DFT results

compound & space group & system & measured & functional & remark & result \\
\hline
AuSi & Pnma & - & - & DFT (r2SCAN) & - & volume per atom 19 Å³/atom \\
Ti$_{5}$AlSb$_{2}$ & I4/mcm & (110) surface plane & - & DFT (r2SCAN) & - & work function φ 4.1 eV \\
TbMgPd & P-62m & - & - & DFT (r2SCAN) & - & modulus of elasticity in shear 18 GPa; Young modulus 49 GPa \\
Cu3TaTe4 & P-43m & - & - & PBEsol, with HSE06's band energies & - & acoustic phonon contribution to electron resistivity (to the nearest 5%) 5 %; momentum relaxation time τ$_{m}$ of electrons 49 fs; electron mobility along the highest-mobility axis (full matrix elements) 58 cm²/(V s); magnitude of the Seebeck coefficient at an electron concentration of 10¹⁸ cm⁻³ in that model 580 uV/K; HSE06 electron DOS effective mass 3.08 m₀; weighted electron mobility μ(m*$_{DOS}$/m$_{e}$)^(3/2) 310 cm²/(V s) \\
CaO2 & I4/mmm & - & formation enthalpy = -156.4 kcal/mol (tetragonal, 298 K) & DFT (r2SCAN) & - & formation enthalpy -2.1 eV/atom \\
InSiS3 & R-3 & temperature: 300 & - & Boltzmann equation in r2SCAN+rVV10 & - & mean phonon Γ/ω (r2SCAN+vdW, 300 K) 1.7 %; fractional contribution of intermode tunnelling to κ$_{ph}$ at T = 300 K from the phonon Boltzmann equation in r2SCAN 2.78 % \\
MgInBr$_{3}$ & Pnma & - & - & r2SCAN+rVV10 & - & formation enthalpy -1.3 eV/atom \\
HfZr$_{3}$O & Pm-3m & - & - & r2SCAN, harmonic & - & lowest zone-centre optical mode frequency calculated with r2SCAN (negative if imaginary) 136 1/cm; largest vibrational wavenumber at the Brillouin-zone centre (r2SCAN, LO shift omitted) 451 1/cm; ω$_{min}$ at cell-doubling q-points (r2SCAN, negative if imaginary) 62 1/cm; frequency of the most unstable phonon mode from r2SCAN (negative, or 0 if all modes are stable) 0 1/cm; max. phonon freq. (r2SCAN) 470 1/cm; mean phonon wavenumber at the r²SCAN level 203 1/cm \\
Hg3BeSe4 & P-43m & (110) surface & - & DFT (r2SCAN) & - & E$_{surf}$ 0.2 J/m^2 \\
YRh$_{2}$Si & P6$_{3}$/mmc & (11-24) surface plane & - & DFT (r2SCAN) & - & work function φ 3.9 eV \\
orthorhombic Fe6 Ga6 Tb1 & Immm, no. 71 & - & - & DFT (r2SCAN) & - & volume per atom 14 Å³/atom \\
Hg$_{5}$Pb & Pmmn & - & - & r2SCAN+rVV10 & - & E$_{p}$,mid/E$_{p}$,max of the three principal plasma energies 0.95; total solar absorptance of a smooth, flat surface 26 %; visible light transmission (VLT) at 10 nm film thickness 19 %; −ε$_{1}$/ε$_{2}$ at 532 nm 0.63; R(532 nm) 67 %; polarised reflectance contrast ΔR at 532 nm 2 points \\
nickelic oxide & R-3c & - & - & DFT (r2SCAN) & - & E$_{p}$,mid/E$_{p}$,max of the three principal plasma energies 1; total solar absorptance of a smooth, flat surface 53 %; visible light transmission (VLT) at 10 nm film thickness 41 %; −ε$_{1}$/ε$_{2}$ at 633 nm 0.00; R(633 nm) 32 %; polarised reflectance contrast ΔR at 633 nm 2 points \\
orthorhombic gadolinium scandium oxide & - & - & volume = 12.47 Å³/atom (diffraction) & hybrid HSE06, at 300 K with vibrations & - & mean atomic volume at 300 K from the HSE06 hybrid functional with lattice vibrations included 12.63 Å³/atom \\
Ti$_{3}$GaC & Cmcm & (021) surface plane & - & DFT (r2SCAN) & - & E$_{surf}$ 2.4 J/m^2 \\
chalcopyrite BeGeAs$_{2}$ & - & - & - & r2SCAN+rVV10 & - & κ$_{lat}$ along the a axis at 300 K from the phonon Boltzmann equation in r2SCAN 47.61 W m⁻¹ K⁻¹; lattice thermal conductivity along the b axis at 300 K (BTE, r2SCAN) 47.61 W m⁻¹ K⁻¹; lattice thermal conductivity along the c axis at 300 K (BTE, r2SCAN) 45.95 W m⁻¹ K⁻¹; r2SCAN BTE mean free path Λ$_{50}$ at 50% thermal conductivity accumulation at 300 K 379.3 nm; direction-averaged phonon thermal conductivity of the isotopically pure crystal at 300 K from the Boltzmann transport equation with r2SCAN 49.71 W m⁻¹ K⁻¹; fractional four-phonon contribution to the inverse lifetime of heat-carrying phonons at 300 K from Boltzmann transport theory at the r2SCAN level 6.1 % \\
antiperovskite Ce$_{3}$AlN & Pm-3m & (111) surface plane & - & DFT (r2SCAN) & - & E$_{surf}$ 1.2 J/m^2 \\
Mn$_{3}$Ru & Fm-3m & (110) surface plane & - & DFT (r2SCAN) & - & work function φ 4.5 eV \\
SrLaMgTaO6 & P21 & (11-2) surface & - & DFT (r2SCAN) & - & E$_{surf}$ 1.5 J/m^2 \\
Ba4Ta2O9 & P-6 & - & Ba4Ta2O9 (P63/m): volume = 17.83 Å³/atom (diffraction) & r2SCANh & - & volume per atom 17 Å³/atom \\
Cu$_{5}$Ag & P4/mmm & - & - & DFT (r2SCAN) & - & magnetic moment per atom 0.0 μB per atom \\
LiIn$_{5}$S$_{8}$ & F-43m & (310) surface plane & - & DFT (r2SCAN) & - & E$_{surf}$ 0.5 J/m^2 \\
Ti$_{2}$NbBi & P4$_{2}$/mmc & - & - & r2SCAN+rVV10 & - & magnetic moment per atom 0.4 μB per atom \\
Ag$_{7}$Al$_{3}$ & C2/m & (11-1) surface plane & - & DFT (r2SCAN) & - & E$_{surf}$ 1.1 J/m^2 \\
Ba$_{2}$LuO$_{4}$ & I4/mmm & - & - & DFT (r2SCAN) & - & modulus of elasticity in shear 47 GPa; Young modulus 122 GPa \\
CdSc$_{2}$S$_{4}$ & Fd-3m & (111) surface plane & - & DFT (r2SCAN) & - & E$_{surf}$ 0.8 J/m^2 \\
SrTiN$_{2}$ & P4/nmm & - & - & DFT (r2SCAN) & - & max. principal κ$_{L}$ (300 K, BTE, r2SCAN) 11.33 W m⁻¹ K⁻¹ \\
MnIr$_{2}$ & Immm & - & - & DFT (r2SCAN) & - & crystal density 17.60 g/cm3; energy relative to the most stable decomposition products 95 meV atom⁻¹; E$_{coh}$ 6.06 eV/atom; DOS at the Fermi level 0.85 per eV per atom \\
CdSnGeAsP & P1 & - & - & hybrid DFT (HSE06) & - & formation enthalpy 0.0 eV/atom \\
Th$_{4}$ZnGa$_{3}$ & Amm2 & - & - & DFT (r2SCAN) & the magnetic order is undecided & largest local moment 0.18 μ_B; μ_0M_s 0.00 T; unsigned degree of spin polarisation at E$_{F}$ 0.00 %; energy change from FM to the most stable non-FM ordering -4 meV per magnetic atom \\
CaHf$_{3}$N$_{4}$ & C2/m & - & - & DFT (r2SCAN) & - & modulus of elasticity in shear 173 GPa; Young modulus 415 GPa \\
Cu$_{2}$HfSe$_{3}$ & C2/m & - & - & DFT (r2SCAN) & - & volume per atom 21 Å³/atom \\